Simulation summary

Crystal & Space group & System & Functional & Remark & Cell volume per atom [Å^3/atom] & experiment \\
\hline
B2 RuV & - & - & LAK & - & 14 & volume 13.37 Å³/atom (diffraction) \\
CdBaF$_4$ & Cmc2$_1$, orthorhombic & - & DFT-PBEsol & - & 17 & - \\
KLaO2 & P63/mmc & - & r2SCAN+D4 & - & 19 & KLaO2 (R-3m): volume 18.49 Å³/atom (diffraction) \\
Ga$_2$ZnSrO$_5$ & C2, monoclinic & - & DFT (r2SCAN) & - & 13 & - \\
Al$_3$Ga$_3$B$_2$Sb$_8$ & R3m, rhombohedral & - & DFT (r2SCAN) & - & 26 & - \\
Mg3CdSSeTe2 & Cm & at 2 GPa & DFT-PBEsol & - & 28 & - \\
W$_2$S$_5$O & C2/m, monoclinic & - & hybrid DFT (HSE06) & doubtful: it relaxed to a cell whose proportions differ from the given one's by over 8% & 29 & - \\
ZrSc$_2$ZnN$_4$ & I$\bar{4}$, tetragonal & - & r2SCAN0+SOC & - & 14 & - \\
AlNbMo4 & P-3m1 & - & DFT-PBEsol & - & 16 & - \\
Mn$_6$N & P$\bar{3}$1m, trigonal & -1.6% biaxial strain in the (0001) plane & DFT-PBEsol & - & 10 & - \\
CdK$_2$GeS$_4$ & I$\bar{4}$, tetragonal & - & DFT (LDA) & - & 25 & - \\
MoHf$_3$N & Pm$\bar{3}$m, cubic & - & DFT-PBEsol & - & 17 & - \\
WMoO4 & Cmmm & - & DFT-PBEsol & - & 11 & - \\
Ir2CuZn3 & Cmmm & - & DFT (r2SCAN) & - & 13 & - \\
In$_2$Cu$_3$Zr$_2$ & R$\bar{3}$m, rhombohedral & - & SevenNet-l3i5 (machine-learned potential) & - & 19 & - \\
V$_2$MoNbC$_2$ & P4mm, tetragonal & - & hybrid DFT (HSE06) & - & 12 & - \\
RbScTe2 & P63/mmc & - & DFT (r2SCAN) & - & 34 & - \\
Ni$_4$LaSr & F$\bar{4}$3m, cubic & - & r2SCAN+rVV10 & - & 16 & - \\
V3Mo3N4 & P4mm & - & PET-OMat-S (machine-learned potential) & - & 11 & - \\
Al$_7$NAs$_6$ & R3, rhombohedral & - & DFT-PBEsol & - & 20 & - \\
Hg$_6$S$_3$Se$_2$Te & P31m, trigonal & - & PET-OMat-S (machine-learned potential) & - & 30 & - \\
Rb$_3$SbF$_6$ & R3, rhombohedral & - & optB86b-vdW & - & 21 & - \\
AlGa$_2$InAs$_4$ & Amm2, orthorhombic & -1% uniaxial strain along [100] & DFT (LDA) & - & 23 & - \\
SmRh3C & Pm-3m & - & PET-OMat-S (machine-learned potential) & - & 15 & - \\